Computed values

[r²SCAN] CuGa3O6 (space group Ia-3, cubic): largest atomic moment = 1.01 μB, magnetisation = 0.00 T, lead of parallel spins over the best other order = -34 meV per magnetic atom
[r²SCAN+rVV10] MnScAlSe4 (space group P3m1, trigonal): largest atomic moment = 4.07 μB, magnetisation = 0.00 T, lead of parallel spins over the best other order = -89.1 meV per magnetic atom
[r²SCAN] Ti2RuO6 (space group Cmmm, orthorhombic): largest atomic moment = 1.03 μB, magnetisation = 0.00 T, size of the spin polarisation at Fermi level = 46 %
[r²SCAN] MgMn2ZnGe2 (space group P4mm): largest atomic moment = 3.48 μB, magnetisation = 0.00 T, size of the spin polarisation at Fermi level = 0.00 %, lead of parallel spins over the best other order = -81 meV per magnetic atom
[r²SCAN+rVV10] Sr8CoBi3N3 (space group P4/mmm, tetragonal) (remark: the magnetic order is undecided): largest atomic moment = 2.13 μB, magnetisation = 0.09 T, size of the spin polarisation at Fermi level = 100 %, lead of parallel spins over the best other order = 0.0 meV per magnetic atom
[r²SCAN] Y5B2 (space group P-3m1, trigonal) (remark: the magnetic order is undecided): largest atomic moment = 0.47 μB, magnetisation = 0.12 T, size of the spin polarisation at Fermi level = 33 %
[r²SCAN] Mo2CrSi2 (space group P4/mbm): largest atomic moment = 2.94 μB, magnetisation = 0.00 T, size of the spin polarisation at Fermi level = 0.00 %, lead of parallel spins over the best other order = -140 meV per magnetic atom
[r²SCAN] FeSi3 (space group Imma, orthorhombic) (remark: the magnetic order is undecided): largest atomic moment = 0.25 μB, magnetisation = 0.03 T, size of the spin polarisation at Fermi level = 6 %, lead of parallel spins over the best other order = -1 meV per magnetic atom
[GGA-PBEsol] CaMgCo2N2 (space group P-4m2, tetragonal): largest atomic moment = 0.67 μB, magnetisation = 0.00 T, size of the spin polarisation at Fermi level = 0.00 %, lead of parallel spins over the best other order = -9 meV per magnetic atom
[r²SCAN+rVV10] ThMnSiTe (space group Pmmn): largest atomic moment = 3.73 μB, magnetisation = 0.00 T, size of the spin polarisation at Fermi level = 0.00 %, lead of parallel spins over the best other order = -124.3 meV per magnetic atom
[r²SCAN] Ba5Nb5O14 (space group P2/m, monoclinic) (remark: the magnetic order is undecided): largest atomic moment = 0.07 μB, magnetisation = 0.01 T, size of the spin polarisation at Fermi level = 2 %, lead of parallel spins over the best other order = 1 meV per magnetic atom
[r²SCAN] Ti7CrAl4N4 (space group P6_3mc, hexagonal): largest atomic moment = 1.97 μB, magnetisation = 0.00 T, size of the spin polarisation at Fermi level = 0.00 %, lead of parallel spins over the best other order = -10 meV per magnetic atom
[r²SCAN] Na3PbTi2(CN2)6 (space group P-31m, trigonal) (remark: the magnetic order is undecided): largest atomic moment = 0.39 μB, magnetisation = 0.04 T, lead of parallel spins over the best other order = 0.0 meV per magnetic atom
[r²SCAN+rVV10] V3Te2Se (space group C2/m, monoclinic): largest atomic moment = 2.47 μB, magnetisation = 0.00 T, lead of parallel spins over the best other order = -187 meV per magnetic atom
[GGA-PBEsol] MnV11N6H2 (space group P1, triclinic): largest atomic moment = 1.13 μB, magnetisation = 0.00 T, size of the spin polarisation at Fermi level = 0.00 %, lead of parallel spins over the best other order = -6 meV per magnetic atom
[r²SCAN+rVV10] AgBiRuO4 (space group P-1): largest atomic moment = 1.05 μB, magnetisation = 0.00 T, lead of parallel spins over the best other order = -16 meV per magnetic atom
[r²SCAN+U] RhVOF4 (space group Cc, monoclinic) (remark: the magnetic order is undecided): largest atomic moment = 1.54 μB, magnetisation = 0.29 T, size of the spin polarisation at Fermi level = 64 %, lead of parallel spins over the best other order = 0.0 meV per magnetic atom
[r²SCAN+rVV10] ScVAsSe2 (space group P4/nmm, tetragonal): largest atomic moment = 1.23 μB, magnetisation = 0.00 T, size of the spin polarisation at Fermi level = 0.00 %, lead of parallel spins over the best other order = -69 meV per magnetic atom
[r²SCAN+rVV10] Zn3NiS5 (space group P2_1, monoclinic): largest atomic moment = 1.36 μB, magnetisation = 0.00 T, lead of parallel spins over the best other order = -47 meV per magnetic atom
[r²SCAN] V7Mn8Si (space group Pm-3m, cubic): largest atomic moment = 2.78 μB, magnetisation = 0.29 T, size of the spin polarisation at Fermi level = 61 %
[r²SCAN] SrGeIrO6 (space group P312, trigonal) (remark: the magnetic order is undecided): largest atomic moment = 1.08 μB, magnetisation = 0.00 T
[r²SCAN+rVV10] chromium diiodide (space group I4_1/amd, tetragonal): largest atomic moment = 3.69 μB, magnetisation = 0.00 T, lead of parallel spins over the best other order = -10 meV per magnetic atom; vs expt.: CrI2 (Cmc21): ordered moment 2.95 μB (for Cr, 8 K, time-of-flight neutron powder diffraction)
[r²SCAN] Co3Cu5 (space group P4/nmm, tetragonal) (remark: the magnetic order is undecided): largest atomic moment = 1.95 μB, magnetisation = 0.71 T, size of the spin polarisation at Fermi level = 40 %, lead of parallel spins over the best other order = 0.0 meV per magnetic atom
[r²SCAN+U+rVV10] Ba4CaScRuMoO12 (space group Pmmn, orthorhombic): largest atomic moment = 1.50 μB, magnetisation = 0.00 T, lead of parallel spins over the best other order = -28 meV per magnetic atom